Computed values

Ca2MgO3 (Immm) | PBEsol | formation energy from the elements -2.89 eV per atom
AgAlSe2 (P3m1), cell parameters taken from AgAlS2 | PBEsol | static dielectric constant 14.1
LuSc3O6 (R3) | HLE16 | computed energy band gap 4.42 eV
FrRb2TaO4 (I-42m), -1% biaxial strain in the (001) plane | HSE06+BSE | binding energy E_bind of the lowest momentum-direct exciton 0.738 eV | 589 nm refractive index with excitonic contributions included 1.786
Ca3S5SeZn3 (P3m1) | PET-OMAD-S (machine-learned potential) | min. optical phonon freq. at Γ (imag. as negative) -33.81 cm-1
Ni3Rh2 (Immm), -1.5% biaxial strain parallel to (100), zero out-of-plane strain | r2SCAN | density of electronic states g(E) within roughly 0.2 eV on either side of the Fermi level 0.964 states/eV per atom | spin polarisation in the vicinity of the Fermi level -62.08 % | maximum local spin moment 0.941 Bohr magnetons | elastic strain energy 9.728 meV/atom | mean in-plane stress σ_∥ (positive = tensile) -8.919 GPa
AsB5Bi2P2 (C2) | r2SCAN+D3(BJ) | mean clamped-ion dielectric constant 11.91 | long-wavelength refractive index n_∞ averaged over polarisation directions 3.450
CMgTa2 (R-3m) | HSEsol | computed energy band gap 0.00 eV
VTe2 (P-6m2), on the lattice of MoTe2 | rVV10 | maximum local spin moment 1.027 Bohr magnetons
zinc-blende AlP (F-43m), -1% strain applied along the [110] axis | PBEsol+D3 | elastic strain energy 0.801 meV/atom | applied uniaxial stress (σ > 0 for tension) -1.242 GPa
SnTi2 (P6_3/mmc) | OFR2 (remark: doubtful) | density of electronic states g(E) within roughly 0.2 eV on either side of the Fermi level 0.494 states/eV per atom
1T-Se2Ta, +0.8% strain applied along the [11-20] axis | LDA (VWN) | density of electronic states g(E) within roughly 0.2 eV on either side of the Fermi level 0.548 states/eV per atom | mean Fermi speed 4.990 10⁵ m/s
Mg4NiRh (Cmmm), -1% biaxial strain in the (010) plane | r2SCAN-L | average volume per atom 16.4 Å3/atom
CaMnO6Si2 (R-3), -1% strain applied along the [11-20] axis | PBEsol+DMFT | highest long-lived on-site d-electron moment in the paramagnetic (PM) phase 4.870 Bohr magnetons | largest instantaneous d-shell magnetic moment 4.883 Bohr magnetons
ordered GaAs0.4Sb0.6 (Imm2) | r2SCAN (remark: without LO-TO splitting) | highest-frequency Γ mode without LO–TO splitting 254 cm-1
Cs3F3O3W (R3) | CHGNet 0.3.0 (machine-learned potential) (remark: without LO-TO splitting) | highest-frequency Γ mode without LO–TO splitting 906 cm-1
Ba6Ca3MgSr2 (Imm2) | PBEsol (remark: without LO-TO splitting) | highest-frequency Γ mode without LO–TO splitting 128 cm-1
AlAs3B3Sb (Pm) | N12-SX | computed minimum direct energy gap 1.207 eV
monoclinic wolframite NbO4Sc, +1% biaxial strain parallel to (001) | r2SCAN | unit-cell parameter a 4.870 Å | b lattice parameter 5.745 Å | cell length c 5.049 Å | crystallographic density D_x 4.747 g cm⁻³ | average nearest-neighbor distance ⟨d_NN⟩ 1.945 Å | shortest bond length from Sc to its first coordination sphere 2.069 Å
NaCl-type InSe, +1.5% biaxial strain parallel to (001) | PBEsol | min. optical phonon freq. at Γ (imag. as negative) 80.52 cm-1
Ag2BaPt3 (P6/mmm), cell parameters taken from BaPt3Cu2 | r2SCAN | min. optical phonon freq. at Γ (imag. as negative) 53.11 cm-1
CdFr2Te2 (Ibam) | TPSSh | computed energy band gap 2.45 eV
AuCaNi (Imma) | PBEsol+DMFT | highest long-lived on-site d-electron moment in the paramagnetic (PM) phase 0.094 Bohr magnetons | largest instantaneous d-shell magnetic moment 0.944 Bohr magnetons | quasiparticle mass renormalization 1.313
Cu2Ga3La (P6/mmm) | LDA | average volume per atom 16.5 Å3/atom
CaNi2SrZn (Imm2) | MS-PBEl | density of electronic states g(E) within roughly 0.2 eV on either side of the Fermi level 0.538 states/eV per atom
AlZn3 (R-3m), -1.5% biaxial strain parallel to (0001) | MS2 (remark: doubtful) | mean Fermi speed 13.70 10⁵ m/s
ordered Ge0.25Si0.75 (P-6m2), -1% biaxial strain parallel to (0001) | r2SCAN-L | average volume per atom 20.3 Å3/atom
InNiRhSc (F-43m) | HSE06 | average volume per atom 15.9 Å3/atom
MgN2Sn (Cm) | r2SCAN0 | computed energy band gap 2.61 eV; vs measured: MgN2Sn (alloy, Fm-3m): band gap = 2.3 eV
ordered AlP0.5As0.5 (P-4m2), +2.4% strain applied along the [001] axis | HSE06 | computed minimum direct energy gap 2.215 eV
Ba2GeO4 (Pnma) | SevenNet-0 (machine-learned potential) | average volume per atom 17.7 Å3/atom
Ag2SSe2TeY2 (Cm) | PBEsol (remark: doubtful) | static dielectric constant 19.3